DFT results

Ba$_{2}$F$_{10}$Zn$_{3}$(100) surface (space group C2/m, monoclinic) by r²SCAN -> ionization energy 7.09 eV
defect chalcopyrite zinc indium selenide(100) surface by r²SCAN -> ionization energy 6.06 eV
cuprous oxide(111) surface (space group Pn$\bar{3}$m, cubic) by r²SCAN -> ionization energy 4.97 eV; vs experiment: ionisation energy = 5.62 eV (cuprite, simple cubic, (111) face, 300 K, photoemission with 6 eV laser light)
CaAl2Si2-type As$_{2}$BaMg$_{2}$(10$\bar{1}$1) surface by r²SCAN -> ionization energy 3.81 eV
AsSSc(210) surface (space group Pnma, orthorhombic) by r²SCAN -> ionization energy 5.34 eV
La2MgTiO6 (space group P21/c), (010) surface by r²SCAN -> ionization energy 5.97 eV
LiPN2 (space group I-42d), (110) surface by r²SCAN -> ionization energy 6.32 eV
tetragonal Ba$_{2}$CoO$_{7}$Si$_{2}$(101) surface by r²SCAN -> ionization energy 3.52 eV
N$_{2}$NaNb(10$\bar{1}$4) surface (space group R$\bar{3}$m, rhombohedral) by r²SCAN -> ionization energy 4.15 eV
thorium silicate(110) surface (space group P2$_{1}$/c, monoclinic) by r²SCAN -> ionization energy 7.22 eV
Bi$_{2}$O$_{6}$Sr(0001) surface (space group P$\bar{3}$1m, trigonal) by r²SCAN+rVV10 -> ionization energy 5.61 eV
CaMg2P2 (space group P-3m1), (10-11) surface by r²SCAN -> ionization energy 3.99 eV
BeO$_{2}$Zn(102) surface (space group I$\bar{4}$2d, tetragonal) by r²SCAN -> ionization energy 6.64 eV
As$_{2}$GeTe$_{4}$(0001) surface (space group R$\bar{3}$m, rhombohedral) by r²SCAN+rVV10 -> ionization energy 4.89 eV
zinc thioaluminate(100) surface (space group I$\bar{4}$, tetragonal) by r²SCAN -> ionization energy 6.58 eV
Ag3SbS4 (space group Pmn21), (010) surface by r²SCAN -> ionization energy 5.78 eV
Sn2As2Te5 (space group P-3m1), (0001) surface by r²SCAN+rVV10 -> ionization energy 4.95 eV
O$_{4}$TeZn(010) surface (space group P2/c, monoclinic) by r²SCAN -> ionization energy 7.91 eV
Bi$_{3}$S$_{6}$Si(110) surface (space group Cmc2$_{1}$, orthorhombic) by r²SCAN+rVV10 -> ionization energy 5.40 eV
CsSrI3 (space group Cmcm), (130) surface by r²SCAN -> ionization energy 5.83 eV
NaNdO$_{3}$Pd(001) surface (space group C2/m, monoclinic) by r²SCAN (remark: 4f levels left out) -> ionization energy 3.69 eV
InS$_{3}$Sc(010) surface (space group Cmc2$_{1}$, orthorhombic) by r²SCAN -> ionization energy 6.75 eV
barium zincate(130) surface (space group Cmcm, orthorhombic) by r²SCAN -> ionization energy 3.52 eV
Ca2CoSi2O7 (space group P-421m), (101) surface by r²SCAN -> ionization energy 4.45 eV
wurtzite-derived beryllium silicon nitride(110) surface by r²SCAN -> ionization energy 5.49 eV
RhSbSe(100) surface (space group P2$_{1}$3, cubic) by r²SCAN -> ionization energy 5.01 eV
ordered Mg$_{0.5}$Cd$_{0.5}$Se(112) surface (space group P$\bar{4}$m2, tetragonal) by r²SCAN+rVV10 -> ionization energy 6.29 eV
CdO$_{5}$Ti$_{2}$(001) surface (space group Cmcm, orthorhombic) by r²SCAN -> ionization energy 6.69 eV
Ge$_{2}$O$_{6}$Zr(101) surface (space group P4$_{2}$/mnm, tetragonal) by r²SCAN -> ionization energy 7.82 eV
La3AlTe6 (space group Cmc21), (110) surface by r²SCAN+rVV10 -> ionization energy 4.58 eV
Ra$_{3}$S$_{7}$Sn$_{2}$(100) surface (space group P2$_{1}$/c, monoclinic) by r²SCAN+rVV10 -> ionization energy 5.48 eV
F$_{8}$HfPb$_{2}$(001) surface (space group C2/m, monoclinic) by r²SCAN -> ionization energy 7.12 eV